Computed values

Formula & Symmetry & Case & Method & Remark & Result & lab value \\
\hline
C2 Ge1 Si2 Sn1 & Imm2, orthorhombic & +1.5% biaxial strain in the (010) plane & PBE+SOC & - & average DOS within approximately ±0.2 eV of the Fermi level 0.260 states/eV per atom & - \\
hcp Cd & P63/mmc, hexagonal & +0.75% uniaxial strain along [11-20] & PBEsol & - & V/N 20.8 Å^3/atom & unstrained Cd (P63/mmc): volume = 21.59 Å³/atom (diffraction) \\
Pb3 Sn1 Te4 & R3m, rhombohedral & - & r2SCAN & without LO-TO splitting & highest phonon wavenumber at q = 0 (without LO–TO splitting) 79 cm^-1 & Sn0.25Pb0.75Te (alloy, Fm-3m): highest zone-centre phonon = 35.7 cm⁻¹ (film, 300 K, infrared reflectivity) \\
As3 Ga1 In2 & P3m1, trigonal & - & PBEsol & - & Hill-averaged shear modulus GH 29.41 GPa; E_Hill 75.60 GPa; single-crystal elastic constant C11 101.6 GPa; single-crystal elastic constant C12 38.40 GPa; single-crystal elastic constant C13 33.36 GPa; single-crystal elastic constant C33 115.0 GPa & - \\
Al1 Ga4 Sb5 & R3m, rhombohedral & - & PET-MAD-S 1.6 (machine-learned potential) & without LO-TO splitting & highest phonon wavenumber at q = 0 (without LO–TO splitting) 320 cm^-1 & - \\
CO2 & P6322 & - & PBE & - & lowest Γ-point phonon frequency excluding acoustic modes (imaginary reported as negative) -292.1 cm^-1; relative permittivity εr (electronic contribution, averaged over directions) 3.076; n∞ (orientational average) 1.754; extraordinary minus ordinary refractive index 0.065 & CO2 (solid, Pa-3): refractive index = 1.41 (at 589 nm) \\
C2 Ge2 Si3 Sn1 & Pmm2, orthorhombic & - & GFN1-xTB (tight binding) & - & lowest Γ-point phonon frequency excluding acoustic modes (imaginary reported as negative) 73.18 cm^-1 & - \\
Ag1 Co1 Y2 & P4/mmm, tetragonal & - & PET-OMat-S (machine-learned potential) & - & formation energy from the elements -0.26 eV per atom & - \\
Br6 Cs1 Rb1 Sn2 & P4/mmm, tetragonal & - & vdW-DF-cx & - & electron effective mass 0.14 m₀ & - \\
HfZrSi2O8 & Pmmm & - & r2SCAN & - & formation energy from the elements -3.04 eV per atom & - \\
O6 Sc1 Y3 & R3, rhombohedral & +1% biaxial strain in the (10-10) plane, other dimensions held & LDA & - & calculated minimum direct band gap 4.568 eV & - \\
Ba2 Ca2 Cu3 Hg1 O8 & P4/mmm, tetragonal & - & LDA & - & V/N 14.0 Å^3/atom & - \\
Pb4 S2 Se1 Te1 & P2/m, monoclinic & - & optB88-vdW & - & calculated minimum direct band gap 0.454 eV & - \\
Co1 Ge2 Ni3 Si2 & Pm, monoclinic & - & MACE-MPA-0 (machine-learned potential) & - & V/N 12.7 Å^3/atom & - \\
Ge1 Mg1 O2 & Amm2, orthorhombic & - & vdW-DF-C09 & doubtful: it includes the strain energy of another functional's geometry & formation energy from the elements -1.88 eV per atom & - \\
Ga2 Ge1 Te4 & I-4m2, tetragonal & - & rev-vdW-DF2 & - & average DOS within approximately ±0.2 eV of the Fermi level 0.535 states/eV per atom & - \\
B2 PtAl & - & -0.75% biaxial strain in the (001) plane & PBE & - & V/N 14.7 Å^3/atom & - \\
H6 Mg1 Pb2 & I4/mmm, tetragonal & - & rev-vdW-DF2 & doubtful: it relaxed to a cell whose proportions differ from the given one's by over 8% & V/N 12.6 Å^3/atom & - \\
As1 Br1 In2 & P-6m2, hexagonal & - & HSE06@PBE & doubtful: the step to a band edge, which was taken from another method's bands, may not hold here & calculated minimum direct band gap 0.632 eV & - \\
Zn2SiMoO7 & Cm & on the lattice of Cd2SiMoO7 & PBEsol & - & mean NN distance 1.782 Å; Zn-site bond length averaged over the 6 nearest neighbours 2.326 Å & - \\
MnFe2CoNi8 & C2/m & +2% uniaxial strain along [100] & SevenNet-0 (machine-learned potential) & - & V/N 11.2 Å^3/atom & - \\
Al5 Co1 Cu3 & P2/m, monoclinic & at 4 GPa & PBEsol & - & longest Al–X distance (X = first-shell neighbor) 2.901 Å; ΔV/V -3.483 % & - \\
As1 Se2 Te2 Y1 & P-6m2, hexagonal & - & PET-MAD-S 1.6 (machine-learned potential) & doubtful: it includes the strain energy of another functional's geometry & formation energy from the elements -0.62 eV per atom & - \\
8H-SiC & - & -4.5% uniaxial strain along [0001] & EDIP (force field) & - & energy relative to the unstrained structure 27.26 meV per atom; stress along the uniaxial loading direction (positive for tension) -18.43 GPa & - \\
Te4 W1 Zr1 & Cm, monoclinic & at 3 GPa & r2SCAN+D3(BJ) & - & V/N 25.8 Å^3/atom & - \\
As1 B2 N1 & Imm2, orthorhombic & - & LDA & - & average DOS within approximately ±0.4 eV of the Fermi level 0.118 states/eV per atom & - \\
C1 Si1 Ta1 Ti1 & R3m, rhombohedral & - & SCAN & - & average DOS within approximately ±0.2 eV of the Fermi level 0.571 states/eV per atom; avg. Fermi velocity vF 4.572 10⁵ m/s & - \\
As3 Cu1 Mg4 & P-6m2, hexagonal & - & PBEsol & - & V/N 21.0 Å^3/atom & - \\
WAs & P63mc & - & r2SCAN & doubtful & avg. Fermi velocity vF 3.717 10⁵ m/s & - \\
Sb2 Te3 & R-3m, rhombohedral & -1% biaxial strain in the (0001) plane & PBE+D3(BJ) & - & strain along the (0001) plane normal 1.079 % & - \\
PbSnC2 & P3m1 & - & r2SCAN & - & B0 115 GPa & - \\
Ag1 Al1 Cd2 Te4 & P1, triclinic & - & PBEsol & doubtful: the gap is so narrow that the bands may be inverted & hole eff. mass (directional harmonic avg.) 0.456 m₀ & - \\